First-principles data

Within r²SCAN, Zr2CoP in Amm2 is found to have a shear modulus G of 85.4 GPa, an E of 215 GPa, a Poisson's ratio σ of 0.26, a density of 6.73 g/cc, a modulus of hydrostatic compression of 148 GPa and a universal anisotropy of 0.50. TiNb2Te4 in C2/m was studied in r²SCAN, where its shear modulus G equals 41.9 GPa, its E equals 104 GPa, its Poisson's ratio σ equals 0.24, its density equals 7.16 g/cc, its modulus of hydrostatic compression equals 67.6 GPa and its universal anisotropy equals 0.38. Within r²SCAN, Ti3VFe8 in R3m is found to have a shear modulus G of 83.6 GPa, an E of 210 GPa, a Poisson's ratio σ of 0.26, a density of 6.77 g/cc, a modulus of hydrostatic compression of 143 GPa and a universal anisotropy of 0.54. Bi2Se3 in P21/m was studied in r²SCAN+rVV10, where its shear modulus G equals 16.4 GPa, its E equals 40.9 GPa, its Poisson's ratio σ equals 0.25, its density equals 7.12 g/cc, its modulus of hydrostatic compression equals 24.4 GPa and its universal anisotropy equals 1.2. In experiments on Bi2Se3 (R-3m), the Young's modulus is 110.2 GPa (Se-deficient, Bi-rich, c-axis-oriented film on InP(111), nanoindentation) and the bulk modulus is 32.9 GPa (powder, equation-of-state fit). In experiments on Bi2Se3 (hexagonal, R-3m), the density is 7.5 g/cm³ (298 K). YMgAu2Al2 in P-3m1 was studied in r²SCAN, where its shear modulus G equals 43.5 GPa, its E equals 113 GPa, its Poisson's ratio σ equals 0.30, its density equals 8.01 g/cc, its modulus of hydrostatic compression equals 88.0 GPa and its universal anisotropy equals 0.40. Within r²SCAN, HfZrCu2 in P4/mmm is found to have a shear modulus G of 44.6 GPa, an E of 120 GPa, a Poisson's ratio σ of 0.35, a density of 9.64 g/cc, a modulus of hydrostatic compression of 129 GPa and a universal anisotropy of 0.15. Within r²SCAN, Ga2AlN3 in Imm2 is found to have a shear modulus G of 119 GPa, an E of 297 GPa, a Poisson's ratio σ of 0.25, a density of 5.22 g/cc, a modulus of hydrostatic compression of 201 GPa and a universal anisotropy of 1.1. Within r²SCAN, Ti5MnIr6 in P2/m is found to have a shear modulus G of 97.8 GPa, an E of 258 GPa, a Poisson's ratio σ of 0.32, a density of 13.6 g/cc, a modulus of hydrostatic compression of 235 GPa and a universal anisotropy of 0.26. Within r²SCAN+U, BaCo3(CO3)4 in R3 is found to have a shear modulus G of 34.4 GPa, an E of 91.6 GPa, a Poisson's ratio σ of 0.33, a density of 4.17 g/cc, a modulus of hydrostatic compression of 81.4 GPa and a universal anisotropy of 1.1. Within r²SCAN, BaLaBS4 in P2_1/m is found to have a shear modulus G of 23.1 GPa, an E of 59.3 GPa, a Poisson's ratio σ of 0.28, a density of 4.24 g/cc, a modulus of hydrostatic compression of 43.4 GPa and a universal anisotropy of 1.4. Heusler Co2HfSn in Fm-3m was studied in r²SCAN, where its shear modulus G equals 93.0 GPa, its E equals 236 GPa, its Poisson's ratio σ equals 0.27, its density equals 11.5 g/cc, its modulus of hydrostatic compression equals 171 GPa and its universal anisotropy equals 0.23. In experiments on it, the density is 11.56 g/cm³ (AlCu2Mn type, X-ray density). Y3Pt4Al4 in Immm was studied in r²SCAN, where its shear modulus G equals 34.7 GPa, its E equals 95.4 GPa, its Poisson's ratio σ equals 0.37, its density equals 9.21 g/cc, its modulus of hydrostatic compression equals 126 GPa and its universal anisotropy equals 1.9. Within r²SCAN+rVV10, Ca3MgSe4 in P4/mmm is found to have a shear modulus G of 38.3 GPa, an E of 93.7 GPa, a Poisson's ratio σ of 0.22, a density of 3.90 g/cc, a modulus of hydrostatic compression of 56.1 GPa and a universal anisotropy of 0.26. Sc3Zr2Al in Cmmm was studied in r²SCAN, where its shear modulus G equals 43.6 GPa, its E equals 109 GPa, its Poisson's ratio σ equals 0.25, its density equals 4.26 g/cc, its modulus of hydrostatic compression equals 74.1 GPa and its universal anisotropy equals 1.0. Within r²SCAN, Ag4As in I4/m is found to have a shear modulus G of 19.9 GPa, an E of 55.9 GPa, a Poisson's ratio σ of 0.40, a density of 9.52 g/cc, a modulus of hydrostatic compression of 97.4 GPa and a universal anisotropy of 1.1. La2Zn2In in Cmmm was studied in r²SCAN, where its shear modulus G equals 24.5 GPa, its E equals 63.6 GPa, its Poisson's ratio σ equals 0.30, its density equals 6.71 g/cc, its modulus of hydrostatic compression equals 50.5 GPa and its universal anisotropy equals 1.3. Within r²SCAN, V2RhIr in Amm2 is found to have a shear modulus G of 115 GPa, an E of 300 GPa, a Poisson's ratio σ of 0.30, a density of 12.2 g/cc, a modulus of hydrostatic compression of 252 GPa and a universal anisotropy of 0.39. SrAu2GaAl in P4/nmm was studied in r²SCAN, where its shear modulus G equals 24.1 GPa, its E equals 65.5 GPa, its Poisson's ratio σ equals 0.36, its density equals 9.01 g/cc, its modulus of hydrostatic compression equals 78.0 GPa and its universal anisotropy equals 0.73. Within r²SCAN, Mg3RhZn in Pmmn is found to have a shear modulus G of 15.2 GPa, an E of 42.3 GPa, a Poisson's ratio σ of 0.39, a density of 4.43 g/cc, a modulus of hydrostatic compression of 64.6 GPa and a universal anisotropy of 14. Within r²SCAN+U, CaTiMo(PO4)3 in R3c is found to have a shear modulus G of 52.5 GPa, an E of 138 GPa, a Poisson's ratio σ of 0.32, a density of 3.25 g/cc, a modulus of hydrostatic compression of 126 GPa and a universal anisotropy of 0.07. Ta4VMo3 in Pmmm was studied in r²SCAN, where its shear modulus G equals 76.3 GPa, its E equals 204 GPa, its Poisson's ratio σ equals 0.34, its density equals 13.3 g/cc, its modulus of hydrostatic compression equals 212 GPa and its universal anisotropy equals 0.31. Within r²SCAN+rVV10, La4Sb2N2Se in C2/m is found to have a shear modulus G of 23.7 GPa, an E of 59.6 GPa, a Poisson's ratio σ of 0.26, a density of 5.73 g/cc, a modulus of hydrostatic compression of 35.5 GPa and a universal anisotropy of 2.1. Within r²SCAN, Be2Sn2AsP3 in C2 is found to have a shear modulus G of 52.9 GPa, an E of 129 GPa, a Poisson's ratio σ of 0.22, a density of 4.30 g/cc, a modulus of hydrostatic compression of 76.1 GPa and a universal anisotropy of 0.34. Within r²SCAN, CaLaNi2 in Amm2 is found to have a shear modulus G of 19.5 GPa, an E of 51.1 GPa, a Poisson's ratio σ of 0.31, a density of 5.51 g/cc, a modulus of hydrostatic compression of 43.8 GPa and a universal anisotropy of 0.42. La4YGa5 in P4/mmm was studied in r²SCAN, where its shear modulus G equals 28.8 GPa, its E equals 74.3 GPa, its Poisson's ratio σ equals 0.29, its density equals 6.35 g/cc, its modulus of hydrostatic compression equals 58.7 GPa and its universal anisotropy equals 1.6. Within r²SCAN, Hf3ZrN in Pm-3m is found to have a shear modulus G of 81.1 GPa, an E of 206 GPa, a Poisson's ratio σ of 0.27, a density of 11.6 g/cc, a modulus of hydrostatic compression of 149 GPa and a universal anisotropy of 0.33. Within r²SCAN, VNiIr in Cm is found to have a shear modulus G of 115 GPa, an E of 303 GPa, a Poisson's ratio σ of 0.32, a density of 13.3 g/cc, a modulus of hydrostatic compression of 273 GPa and a universal anisotropy of 0.84. Within r²SCAN+rVV10, AuInS2 in I-42m is found to have a shear modulus G of 8.6 GPa, an E of 23.4 GPa, a Poisson's ratio σ of 0.36, a density of 6.20 g/cc, a modulus of hydrostatic compression of 27.6 GPa and a universal anisotropy of 17. Within r²SCAN, CaLaMg2Co in P4/mmm is found to have a shear modulus G of 23.5 GPa, an E of 57.8 GPa, a Poisson's ratio σ of 0.23, a density of 3.49 g/cc, a modulus of hydrostatic compression of 35.1 GPa and a universal anisotropy of 0.97. Within r²SCAN, Y2Ni3AlGe4 in P-4m2 is found to have a shear modulus G of 52.4 GPa, an E of 137 GPa, a Poisson's ratio σ of 0.31, a density of 6.83 g/cc, a modulus of hydrostatic compression of 122 GPa and a universal anisotropy of 0.41. Ti2NbZn6 in P6/mmm was studied in r²SCAN, where its shear modulus G equals 85.2 GPa, its E equals 208 GPa, its Poisson's ratio σ equals 0.22, its density equals 7.12 g/cc, its modulus of hydrostatic compression equals 125 GPa and its universal anisotropy equals 0.04. Within r²SCAN, LaSiP in Cmcm is found to have a shear modulus G of 46.6 GPa, an E of 115 GPa, a Poisson's ratio σ of 0.24, a density of 4.71 g/cc, a modulus of hydrostatic compression of 72.7 GPa and a universal anisotropy of 0.30.